First-principles data

- CaY2O4 (calcium yttrium oxide) (space group Fd-3m, no. 227): SevenNet-0 (machine-learned potential) volume 16.2 Å³ per atom
- intermetallic Hf6ReW2Pt3 (space group Cmmm, no. 65): DFT-PBEsol volume 17.6 Å³ per atom
- ordered LuCuCoAs1.5P0.5 (space group C2, no. 5): SevenNet-l3i5 (machine-learned potential) volume 15.7 Å³ per atom
- KCrOsO6 (space group P312): DFT-PBEsol (remark: not the ground state; doubtful) volume 14.5 Å³ per atom
- ordered MgHf0.5Zr1.5In (space group Fmmm, no. 69): DFT (r2SCAN) volume 21.7 Å³ per atom
- Sr2ZnSb2 (strontium zinc antimonide) (space group Cmc21, no. 36): r2SCAN+D3(BJ)-ATM volume 31.8 Å³ per atom
- ordered PdPtSi0.75Ge0.25 (space group I4mm, no. 107): DFT (r2SCAN) volume 15.3 Å³ per atom
- intermetallic Mn6WFe (space group Amm2, no. 38): DFT-PBEsol (remark: doubtful) volume 11.4 Å³ per atom
- Ba4AsBr5 (space group Immm, no. 71): MACE-MPA-0+D3(BJ) (machine-learned potential) volume 39.4 Å³ per atom
- FrK2NbO4 (francium potassium niobium oxide) (space group I-42m, no. 121): DFT-PBEsol volume 21.5 Å³ per atom
- FrCsAu6Se4 (francium cesium gold selenide) (space group C2/m, no. 12): PET-MAD-S 1.6 (machine-learned potential) volume 31.2 Å³ per atom
- intermetallic CaPd4In2 (space group P42/mnm, no. 136): DFT-PBEsol volume 18.9 Å³ per atom
- intermetallic V4CuAgGa2 (space group Pm, no. 6): hybrid DFT (HSE06) volume 13.9 Å³ per atom
- Ti3Co2Au3 (space group P-62m): PET-OMat-S (machine-learned potential) volume 15.2 Å³ per atom
- FeGaGe (space group Fddd): DFT-PBEsol volume 13.8 Å³ per atom
- NaFeF3 (space group Pnma): SevenNet-l3i5 (machine-learned potential) volume 12.7 Å³ per atom; vs lab value: NaFeF3 (Cmcm): volume = 11.95 Å³/atom (300 K, diffraction)